Calculated properties

- ZnHg2CdS4 (space group P3m1): optPBE-vdW (remark: without LO-TO splitting) highest optical phonon frequency at Γ 299 cm-1
- HfPtAu7 (space group Imm2): DFT (PBEsol) (remark: without LO-TO splitting) highest optical phonon frequency at Γ 146 cm-1
- HgCdMg4S6 (space group P2/m): DFT (PBEsol) (remark: without LO-TO splitting) highest optical phonon frequency at Γ 356 cm-1
- Pb2ZnS3 (space group Amm2): SevenNet-0 (machine-learned potential) (remark: without LO-TO splitting) highest optical phonon frequency at Γ 277 cm-1
- Fe5CoMn6 (space group Immm): PET-OMat-S (machine-learned potential) (remark: without LO-TO splitting) highest optical phonon frequency at Γ 259 cm-1
- Sn2SrBaBr12 (space group R-3m): SevenNet-0 (machine-learned potential) (remark: doubtful: it relaxed to a cell whose proportions differ from the given one's by over 8%; without LO-TO splitting) highest optical phonon frequency at Γ 200 cm-1
- Al2CuNiCo (space group P3m1): PET-OMat-S (machine-learned potential) (remark: without LO-TO splitting) highest optical phonon frequency at Γ 392 cm-1
- AlGa3Zr4 (space group Pmm2): PET-OMat-S (machine-learned potential) (remark: without LO-TO splitting) highest optical phonon frequency at Γ 349 cm-1
- B5PAs2Sb2 (space group I-4m2): PET-OMAD-S+D3(BJ) (machine-learned potential) (remark: without LO-TO splitting) highest optical phonon frequency at Γ 718 cm-1
- RuMoCa2O6 (space group C2/m): PET-OMat-S (machine-learned potential) (remark: doubtful: it relaxed to a cell whose proportions differ from the given one's by over 8%; without LO-TO splitting) highest optical phonon frequency at Γ 621 cm-1
- Hg5S2Te3 (space group I-4m2): PET-OMat-S (machine-learned potential) (remark: without LO-TO splitting) highest optical phonon frequency at Γ 210 cm-1
- CdLi2Si (space group Fm-3m): DFT (PBEsol) (remark: without LO-TO splitting) highest optical phonon frequency at Γ 363 cm-1
- lithium indium oxide (space group R-3m): optPBE-vdW (remark: without LO-TO splitting) highest optical phonon frequency at Γ 803 cm-1
- NbCu4 (space group I4/m): hybrid DFT (HSE06) (remark: without LO-TO splitting) highest optical phonon frequency at Γ 238 cm-1
- WMoO6 (space group P4mm), -3% biaxial strain parallel to (001): PET-MAD-S 1.6 (machine-learned potential) (remark: without LO-TO splitting) highest optical phonon frequency at Γ 1082 cm-1
- Pt2TiS2Se4 (space group P3m1): GFN1-xTB (tight binding) (remark: doubtful: it relaxed to a cell whose proportions differ from the given one's by over 8%; without LO-TO splitting) highest optical phonon frequency at Γ 272 cm-1
- InCoHf2 (space group P4/mmm): PET-OMat-S (machine-learned potential) (remark: without LO-TO splitting) highest optical phonon frequency at Γ 161 cm-1
- hexalithium uranate (space group R-3m), uniaxially strained by +3% along [1-100]: DFT (r2SCAN) (remark: without LO-TO splitting) highest optical phonon frequency at Γ 713 cm-1
- Sb8S9 (space group R-3m): SevenNet-l3i5+D3(BJ) (machine-learned potential) (remark: without LO-TO splitting) highest optical phonon frequency at Γ 285 cm-1
- zirconium titanate (space group P-421m), uniaxially strained by -1% along [001]: DFT (PBEsol) (remark: without LO-TO splitting) highest optical phonon frequency at Γ 784 cm-1; vs experimental value: unstrained ZrTiO4 (alloy, Pbcn): highest zone-centre phonon = 799 cm⁻¹ (Raman spectroscopy)
- LuLa6Se8 (space group Fm-3m): DFT (PBEsol) (remark: without LO-TO splitting) highest optical phonon frequency at Γ 191 cm-1
- In2Al5As4Bi3 (space group R3m): PET-OMat-S (machine-learned potential) (remark: without LO-TO splitting) highest optical phonon frequency at Γ 344 cm-1
- Ru2AgNiAl4 (space group P4mm): PET-OMat-S (machine-learned potential) (remark: without LO-TO splitting) highest optical phonon frequency at Γ 361 cm-1
- Fe2Sr3O4F2 (space group I4/mmm): DFT (PBEsol) (remark: without LO-TO splitting) highest optical phonon frequency at Γ 595 cm-1